DFT results

ordered Hf₀.₂₅Zr₀.₇₅O₂ in P1, +3% uniaxial strain along [001] by GW (G₀W₀@PBE) → theoretical band gap E_g 5.3 eV
Cu₂Sc in I4/mmm by GGA-PBEsol (remark: doubtful: the result may have an error that comes from the set-up or the analysis) → m.p. 1068 K [lab value: melting point = 1263 K]
SnSe₂ in Ibam by r2SCAN+rVV10 → hole conductivity effective mass (directional harmonic mean) 0.525 m_0
Al₃InAsP₃ in Cm by GGA-PBEsol → formation energy per atom -0.4 eV atom⁻¹
TaZrF₆ in Fm3̄m by LDA → mean atomic volume 17 Å³ per atom
SnGeSiS₆ in Cc, -1% biaxial strain in the (001) plane by r²SCAN → ΔE vs. the undeformed cell 0.717 meV atom⁻¹, average in-plane normal stress (+ tensile, − compressive) -0.391 GPa
TiNbSr₂O₆ in P4/mmm, -1.5% biaxial strain in the (110) plane by GGA-PBEsol → mean atomic volume 12 Å³ per atom
wurtzite GaP in P6₃mc, +1.5% biaxial strain in the (0001) plane by r²SCAN → a 3.900 Å, c-axis lattice parameter 6.306 Å, density 4.027 g/cc, average distance from each atom to its closest neighbor 2.373 Å, shortest Ga–neighbor distance in the first coordination shell 2.373 Å, longest Ga bond length in the first coordination shell 2.383 Å [lab value: GaP (P63mc): a = 3.842, c = 6.335 Å (nanostructure, synchrotron X-ray diffraction); unstrained GaP (F-43m): density = 4.129 g/cm³ (300 K)]
ordered Sn₀.₅Ge₀.₅O₂ in Pnc2, -1.5% biaxial strain in the (001) plane by GGA-PBEsol → m_e* 0.20 m_0
Zr₃Sn₃C₄Ge₂ in P3m1 by LDA → mean atomic volume 19 Å³ per atom
protoenstatite (MgSiO₃), -3% biaxial strain in the (010) plane by rigid-ion Morse (force field) → ΔE vs. the undeformed cell 13.68 meV atom⁻¹, average in-plane normal stress (+ tensile, − compressive) -6.510 GPa
HfC in Fm3̄m, on the lattice of TaC by PET-OMat-S (machine-learned potential) → bulk modulus B 370 GPa [lab value: unstrained HfC (B1 NaCl, Fm-3m): bulk modulus = 242 GPa (298 K)]
Na₂HCl in R3̄m, -0.5% biaxial strain in the (10-10) plane by HSE06@PBE → theoretical band gap E_g 5.0 eV
ordered Ga₀.₅Al₀.₅P in Cm, -0.8% biaxial strain in the (001) plane by PET-MAD-S 1.6 (machine-learned potential) → mean atomic volume 20 Å³ per atom
NiFe in P4mm, started as Cmm2 by optB88-vdW → N(E) within ~0.2 eV of E_F 0.786 states/eV per atom, spin polarisation in the vicinity of the Fermi level -42.25 %, largest atomic spin magnetic moment 2.597 μB [lab value: Fe0.5Ni0.5 (alloy, Fm-3m): ordered moment = 2.54 μB (single crystal, for Fe, 300 K, disordered, neutron scattering)]
ordered TaSe₁.₅Te₀.₅ in P3m1 by HSE06 → theoretical band gap E_g 0.0 eV
rocksalt PbSe by r²SCAN → hole conductivity effective mass (directional harmonic mean) 0.137 m_0, m.p. 1322 K [lab value: hole mass = 0.34 m_e (300 K), melting point = 1062 °C (rocksalt)]
InGaN2 in Cm by PBE0@PBE → theoretical minimum direct energy gap 2.122 eV [lab value: In0.5Ga0.5N (alloy, wurtzite, P63mc): band gap = 1.75 eV (film, 295 K, optical absorption)]
FeCoNi in P3m1 by LDA (remark: doubtful: it includes the strain energy of another functional's geometry) → formation energy per atom 0.0 eV atom⁻¹
SnAl₂BaO₆ in P4/mmm, at 16 GPa by rigid-ion Morse (force field) → mean atomic volume 10 Å³ per atom
Ti₅NbHf₂Si₈ in Pmm2, -1.2% biaxial strain in the (010) plane by r²SCAN → N(E) within ~0.4 eV of E_F 0.524 states/eV per atom, ΔE vs. the undeformed cell 2.481 meV atom⁻¹, average in-plane normal stress (+ tensile, − compressive) -2.127 GPa
TiHf₂S₆, sheet, +1.5% biaxial strain in its plane by GGA-PBE → conduction band minimum below the vacuum level 5.8 eV
MnGa in Pm3̄m by GGA-PBEsol (remark: not the ground state) → formation energy per atom 0.0 eV atom⁻¹
ordered Sn₀.₁₂₅Ge₀.₈₇₅ in R3, +3.6% biaxial strain in the (0001) plane by PET-MAD-S 1.6 (machine-learned potential) → ΔE vs. the undeformed cell 15.79 meV atom⁻¹, average in-plane normal stress (+ tensile, − compressive) 3.235 GPa
AlBaBO₃F₂ in P6̄2c, -1.5% biaxial strain in the (0001) plane by PBE0@PBE → theoretical minimum direct energy gap 9.279 eV [lab value: unstrained AlBaBO3F2 (P-62c): optical gap = 7.52 eV (UV absorption edge)]
Sn₂AlCuP₄ in I4̄ by PBEsol+U (remark: doubtful) → m_e* 0.09 m_0
α-cristobalite GeO2 in P41212 by SevenNet-l3i5 (machine-learned potential) → C44 40.73 GPa
Hf₄Cd₃SnO₁₂ in Im3̄ by GGA-PBEsol (remark: doubtful) → m_e* 1.26 m_0
ordered Si₀.₅Ge₀.₂₅Sn₀.₂₅ in Pmm2, +4.5% shear strain between [100] and [001] by GFN1-xTB (tight binding) (remark: without LO-TO splitting) → top zone-centre optical mode 459 cm-1
Si2AsP, sheet, +2% biaxial strain in its plane by GGA-PBE (remark: doubtful) → conduction band minimum below the vacuum level 4.1 eV
Al3Zn in Pm-3m by PET-OMat-S (machine-learned potential) (remark: without LO-TO splitting) → top zone-centre optical mode 291 cm-1
Y₃GaN₄ in P3m1 by GGA-PBEsol → lowest ω_opt(Γ) (< 0 if imaginary) 93.35 cm-1